Calculated properties

According to SevenNet-0 (machine-learned potential), Mg2ZnO3 (space group I4/mmm) (-0.75% biaxial strain in the (001) plane) has a volume of 10 Å³/atom.
At the RPBE level, half-Heusler CoZrAs shows a volume of 17 Å³/atom.
According to GGA-PBEsol, W3V (space group #65) ((010)-plane biaxial strain: +2.4%, cell clamped out of plane) (remark: without LO-TO splitting) has a highest zone-center phonon of 240 cm-1.
At the GGA-PBEsol level, Na2O6BrCl (space group #8) (remark: doubtful) shows an electron effective mass of 0.98 m_e.
At the GGA-PBEsol level, platinum silicide (PtSi) (space group #129) shows a bulk modulus of 203 GPa.
At the optB86b-vdW level, Re2Nb2S3Se5 (space group #156) (remark: doubtful: it includes the strain energy of another functional's geometry) shows a formation energy of -0.6 eV/atom.
Experimentally, HfO2 (P21/c) has a formation enthalpy of -1145 kJ/mol (298 K, Barin thermochemical tables). According to SCAN, anatase hafnium oxide (remark: doubtful: it includes the strain energy of another functional's geometry) has a formation energy of -3.9 eV/atom.
At the HSE06@PBE level, Ge5Si9 (space group #8) (under +2.4% shear between [001] and [010]) shows a theoretical smallest direct gap of 1.537 eV.
At the PET-OMat-S (machine-learned potential) level, GaAuSTe (space group #39) (remark: without LO-TO splitting) shows a highest zone-center phonon of 301 cm-1.
At the GGA-PBE level, V3NbC4 (space group #221) shows a formation energy of -0.5 eV/atom.
According to r²SCAN, WOTe (space group P-6m2) (on the lattice of WOSe) has a density of states within about 0.2 eV of the Fermi level of 0.366 states/eV per atom.
According to r²SCAN, Pb2BiNbO6 (space group P4/mmm) has a density of states within about 0.2 eV of the Fermi level of 0.208 states/eV per atom.
According to PBE+D3(BJ), ReVS3Te (space group #156) (at the lattice parameters of WReS3Te) has a magnetic moment of 0.1 μB/atom.
At the GFN1-xTB (tight binding) level, ordered Si0.5Ge0.25Sn0.25 (space group #156) (under 2 GPa pressure) (remark: without LO-TO splitting) shows a highest zone-center phonon of 456 cm-1.
According to SevenNet-0 (machine-learned potential), NbZrHf2O8 (space group #111) has a volume of 11 Å³/atom.
In experiments on PtAl2 (Fm-3m), the density is 7.963 g/cm³ (X-ray). At the GGA-PBEsol level, PtAl2 (space group P4/mmm) shows a density of 7.947 g/cm³, a mean distance to the nearest neighbour of 2.566 Å, a lattice constant a of 4.176 Å, a lattice constant c of 2.984 Å and a mean distance from the Pt site to its 10 nearest neighbours of 2.650 Å.
According to PET-OMAD-S+D3(BJ) (machine-learned potential), CrMoO6 (space group #6) (remark: without LO-TO splitting) has a highest zone-center phonon of 1041 cm-1.
At the PW91 level, AgNaCl2 (space group #164) (remark: doubtful) shows a hole mass (harmonic mean over directions) of 1.466 m_e.
According to GGA-PBEsol, BaSrTiSnO6 (space group I-4) has a formation energy of -2.8 eV/atom.
According to GFN1-xTB (tight binding), SnSi5C6 (space group P3m1) (+1.2% biaxial strain in the (0001) plane) has a volume of 12 Å³/atom.
According to GGA-PBE, PbSi5N8 (space group #166) ((0001)-plane biaxial strain: +1.5%, cell clamped out of plane) has a mean distance to the nearest neighbour of 1.892 Å, a shortest distance from N to its first shell of neighbours of 1.812 Å and a longest distance from N to its first shell of neighbours of 2.166 Å.
According to PET-OMAD-S (machine-learned potential), Pb2SiC (space group #8) has a bulk modulus of 55 GPa.
According to GGA-PBEsol, Rh2O3 (space group R-3c) (+1.5% biaxial strain in the (10-10) plane) has an electron effective mass of 2.56 m_e.
According to GGA-PBE, Au2Na4SbAs (space group #38) ((100)-plane biaxial strain: +1.5%, cell clamped out of plane) (remark: doubtful) has an electron effective mass of 0.13 m_e.